Sm2Co7B3 (P6/mmm): theory against experiment

Lattice constant c: calculated: DFT (PBE) 12.69 Å | expt.: 12.79 Å (298 K); 12.77 Å (diffraction)
Lattice constant a: calculated: DFT (PBE) 5.09 Å | expt.: 5.088 Å (298 K)
Volume: calculated: r2SCAN meta-GGA 11.75 Å³/atom; DFT (PBE) 11.86 Å³/atom | expt.: 12.03 Å³/atom (diffraction)